Simulation summary

[r2SCAN meta-GGA] fluorite calcium fluoride: surface energy of the lowest termination of (001) = 0.937 J/m²
[DFT-LDA] Heusler ScPd2Al: bulk modulus = 158 GPa
[r2SCAN meta-GGA] Y2Co12P7 (P-6): largest atomic moment = 1.44 μB, magnetisation = 0.43 T, size of the spin polarisation at Fermi level = 78 %, lead of parallel spins over the best other order = 13 meV per magnetic atom [measured: saturation moment per atom = 0.1762 μB (powder, 1.4 K, pulsed-field magnetisation up to 56 T)]
[r2SCAN meta-GGA] YPt7Sb2 (I4/mmm): volume = 18.5 Å³ per atom